1. orthorhombic Bi6Cu3S10I [Pnma], single point on the r2SCAN geometry: LC-ωPBE calculated energy band gap 5.60 eV
2. tetragonal BiOI [P4/nmm]: HSE06 hybrid DFT calculated energy band gap 2.32 eV [observed: band gap 1.76 eV]
3. trigonal SrCd2Sb2 [P-3m1]: DFT-LDA formation energy per atom -0.52 eV atom⁻¹
4. rock-salt ThS: B3LYP formation energy per atom -1.93 eV atom⁻¹ [observed: formation enthalpy -94.5 kcal/mol (single crystal, 298 K)]
5. rock-salt CaTe: PBE0 calculated energy band gap 2.99 eV [observed: optical gap 4.1 eV]
6. Bi4Ge3O12 [I-43d]: PBE+D3 formation energy per atom -1.52 eV atom⁻¹
7. hcp Y: vdW-DF-cx P-wave velocity 3.94 km/s, shear sound velocity 2.22 km/s, Debye temp. 232 K [observed: longitudinal speed of sound 4280 m/s, or 4.28 km/s (α), transverse speed of sound 2420 m/s (α), Debye temperature 244.4 K (α, calorimetric, value at 0 K)]
8. trigonal Pd3P2S8 [P-3m1]: rVV10 volume 23.5 Å³/atom [observed: volume 22.54 Å³/atom (diffraction)]